Calculated properties

[DFT (r2SCAN)] CaAg3F6 (Cmmm) (remark: the magnetic order is undecided): max. atomic moment = 0.45 Bohr magnetons, μ_0M = 0.00 T, ferromagnetic stabilization energy relative to the lowest competing magnetic order = -1 meV per magnetic atom
[DFT (r2SCAN)] Sc3Al (P63/mmc): max. atomic moment = 0.38 Bohr magnetons, μ_0M = 0.22 T, magnitude of the spin polarization at the Fermi level = 51 %, ferromagnetic stabilization energy relative to the lowest competing magnetic order = 7 meV per magnetic atom
[DFT (r2SCAN)] Fe2Ni13Te (P4/mmm): max. atomic moment = 3.20 Bohr magnetons, μ_0M = 0.94 T, magnitude of the spin polarization at the Fermi level = 74 %, ferromagnetic stabilization energy relative to the lowest competing magnetic order = 35 meV per magnetic atom
[DFT (r2SCAN)] A15 Ti3Ir: max. atomic moment = 0.34 Bohr magnetons, μ_0M = 0.07 T, magnitude of the spin polarization at the Fermi level = 1 %, ferromagnetic stabilization energy relative to the lowest competing magnetic order = -4 meV per magnetic atom
[SCAN] CaBi2Mn3O11 (Pn-3) (remark: the magnetic order is undecided): max. atomic moment = 2.29 Bohr magnetons, μ_0M = 0.44 T, magnitude of the spin polarization at the Fermi level = 100 %
[DFT (r2SCAN)] CaY12Zr2TcO24 (R-3) (remark: the magnetic order is undecided): max. atomic moment = 0.67 Bohr magnetons, μ_0M = 0.02 T, ferromagnetic stabilization energy relative to the lowest competing magnetic order = 0.0 meV per magnetic atom
[r2SCAN+U] HgMnTeO6 (P-31c) (remark: the magnetic order is undecided): max. atomic moment = 2.63 Bohr magnetons, μ_0M = 0.32 T, ferromagnetic stabilization energy relative to the lowest competing magnetic order = 0.0 meV per magnetic atom
[r2SCAN+U] Ni15MnO16 (P-1): max. atomic moment = 4.15 Bohr magnetons, μ_0M = 0.00 T, ferromagnetic stabilization energy relative to the lowest competing magnetic order = -105 meV per magnetic atom
[r2SCAN+U] Na2CoTeO6 (R3): max. atomic moment = 0.97 Bohr magnetons, μ_0M = 0.00 T, ferromagnetic stabilization energy relative to the lowest competing magnetic order = -1 meV per magnetic atom
[DFT (r2SCAN)] Mn2AsTe (P-6m2): max. atomic moment = 4.04 Bohr magnetons, μ_0M = 0.00 T, magnitude of the spin polarization at the Fermi level = 0.00 %, ferromagnetic stabilization energy relative to the lowest competing magnetic order = -20 meV per magnetic atom
[DFT (r2SCAN)] Gd3Al4SiO11N (F222) (remark: the magnetic order is undecided): max. atomic moment = 6.88 Bohr magnetons, μ_0M = 0.00 T, ferromagnetic stabilization energy relative to the lowest competing magnetic order = -1 meV per magnetic atom
[DFT (r2SCAN)] Gd3BiO6 (P-3m1): max. atomic moment = 6.84 Bohr magnetons, μ_0M = 0.00 T, ferromagnetic stabilization energy relative to the lowest competing magnetic order = -4 meV per magnetic atom
[DFT (r2SCAN)] U2ZrN3 (P-3m1): max. atomic moment = 1.56 Bohr magnetons, μ_0M = 0.00 T, magnitude of the spin polarization at the Fermi level = 0.00 %, ferromagnetic stabilization energy relative to the lowest competing magnetic order = -29 meV per magnetic atom
[DFT (r2SCAN)] CsTi2TaS6 (P-62m): max. atomic moment = 0.07 Bohr magnetons, μ_0M = 0.01 T, magnitude of the spin polarization at the Fermi level = 6 %
[r2SCAN+U] CaNi4O8 (R-3m): max. atomic moment = 1.68 Bohr magnetons, μ_0M = 0.00 T, ferromagnetic stabilization energy relative to the lowest competing magnetic order = -3 meV per magnetic atom
[r2SCAN+U] α-PbO2-type MnF2: max. atomic moment = 4.23 Bohr magnetons, μ_0M = 0.00 T, ferromagnetic stabilization energy relative to the lowest competing magnetic order = -18 meV per magnetic atom [measured: MnF2 (P42/mnm): ordered moment = 5.12 μB (for Mn, neutron powder diffraction)]